DFT results

rSCAN run on Al₃GaN₆Sc₂ in P3m1, no. 156 finished: calculated E_g = 1.44 eV
PET-OMat-S (machine-learned potential) run on MgNiSe₂ in Cm, no. 8 (remark: without LO-TO splitting) finished: highest-frequency Γ mode without LO–TO splitting = 296 cm-1
PET-MAD-S 1.6 (machine-learned potential) run on In₂N₅Sc₂Y in Imm2, no. 44 finished: K_0 = 185 GPa
DFT (PBEsol) run on VMoS4, sheet finished: vacuum work function = 5.99 eV
DFT (PBE) run on ordered AlP₀.₅Sb₀.₅ in R3m, no. 160, external pressure of 1 GPa finished: cell parameter a = 4.117 angstrom, length of lattice vector c = 20.29 angstrom, D_calc = 3.457 g/cm^3, average distance from each atom to its closest neighbor = 2.456 angstrom, minimum first-shell distance around Sb = 2.595 angstrom, d_max from Sb to its first coordination shell = 2.662 angstrom
WC+SOC run on ordered Ta₀.₅Nb₀.₅C in P4/mmm, no. 123, uniaxially strained by +0.75% along [110] finished: mean density of states in a window of roughly ±0.2 eV centred on E_F = 0.343 states/eV per atom, mean Fermi velocity ⟨v_F⟩ = 8.398 10⁵ m/s
DFT-LDA run on Ba₂BiO₆Ta in P4/mmm, no. 123 finished: calculated E_g = 0.00 eV [observed: Ba2BiO6Ta (R-3): band gap 3.2 eV (film, 40 nm, optical absorption)]
DFT (PBEsol) run on Ge₄Ni₃Pd in Pm, no. 6 (remark: doubtful: it includes the strain energy of another functional's geometry) finished: enthalpy of formation = -0.38 eV atom⁻¹
PBE+D3 run on As₃Ga₅InSb₃ in Cm, no. 8 finished: calculated E_g = 0.00 eV
mBJ run on ordered Hf₀.₅Ti₀.₅SnO₄ in I-42m, no. 121 finished: calculated min. direct gap = 3.882 eV
DFT (PBE) run on W3MoTe8 in Pmm2, +1.5% biaxial strain in the (010) plane finished: m_h* (harmonic average over directions) = 1.142 m_0
r2SCAN meta-GGA run on CoOPdTe in R3m, no. 160 finished: calculated E_g = 0.00 eV
optB88-vdW run on Ga2SeS in P-6m2 finished: calculated min. direct gap = 1.045 eV
DFT (PBE) run on BiCuH₄ in Cmmm, no. 65 finished: D_calc = 6.623 g/cm^3, average distance from each atom to its closest neighbor = 1.777 angstrom, length of lattice vector c = 3.033 angstrom, avg. 1NN shell distance (H site) = 1.817 angstrom
LAK run on HfN₃TaZr in P3m1, no. 156 finished: mean density of states in a window of roughly ±0.2 eV centred on E_F = 0.319 states/eV per atom
PBE+U run on Zn4CrAlO7 in P63/mmc finished: largest on-site spin moment = 3.030 Bohr magnetons